Computed values

crystal, symmetry, system, method, average volume per atom [Å³/atom], experiment
BaHf₂O₆Sr, P4/mmm, pressurized to 4.5 GPa, optB88-vdW, 14.0, -
F₃Y, Pnma, +1.5% isotropic strain within the (001) plane, PBE, 12.9, unstrained F3Y (Pnma): volume 11.95 Å³/atom (diffraction)
cinnabar (HgS), P3₂21, -, PBE+D3(BJ), 23.8, volume 23.55 Å³/atom (diffraction)
Mg2SSe, R3m, at 3 GPa, PBE, 23.6, -
PtTeSe, P3m1, -, PBE+D3(BJ), 21.7, -
Ge₃Si₅Sn₂, R3m, -0.75% isotropic strain within the (0001) plane, PBE, 23.9, -
HfZrO4, P21212, -, PBEsol, 12.2, -
C₂Ge₂Si₃Sn, Pm, -1.6% isotropic strain within the (010) plane, PBEsol, 16.1, -
CrN, I4/mmm, +1.2% isotropic strain within the (100) plane, PBEsol, 8.6, unstrained CrN (Fm-3m): volume 8.92 Å³/atom (diffraction)
HgZnSe2, P3m1, +1.6% biaxial strain in the (10-10) plane, TPSS, 27.1, -
Sc2O3, R-3c, -, PBEsol, 11.6, Sc2O3 (Ia-3): volume 11.92 Å³/atom (diffraction)
BiFePbSr, I4/mmm, -, MACE-MPA-0 (machine-learned potential), 28.3, -
CoPt₂Si₆, P3̄m1, -, PBE, 15.1, -
O₆Sn₂TiZr, R3m, -, r2SCAN, 13.6, -
beta-Cr₂N, P3̄1m, -, PBEsol, 9.3, volume 9.97 Å³/atom (diffraction)
MoO₆W, Pmm2, +2% isotropic strain within the (010) plane, PBEsol, 14.4, -
MgO₂Zn, P3̄m1, -, PBEsol+D3, 9.4, -
CaB6, Pm-3m, -1.5% uniaxial strain along [001], AM05, 9.9, unstrained CaB6 (Pm-3m): volume 10.17 Å³/atom (diffraction)
BaO₆PbZr₂, I4mm, -, PET-OMAD-S (machine-learned potential), 14.6, -
Rb2Zn3GeAs4, C222, +2% biaxial strain in the (001) plane, PBEsol, 24.6, -
HfO₄Si, Fmmm, -0.8% uniaxial strain parallel to [010], r2SCAN, 23.3, unstrained HfO4Si (I41/amd): volume 10.73 Å³/atom (diffraction)
tetragonal Ruddlesden-Popper Hf₂O₇Sr₃, -, pressurized to 3 GPa, PET-OMat-S (machine-learned potential), 14.6, -
GdLaO₂Se, P3m1, -, MACE-MPA-0 (machine-learned potential), 19.6, -
TiWCN, P3, -, PET-OMat-S (machine-learned potential), 10.9, -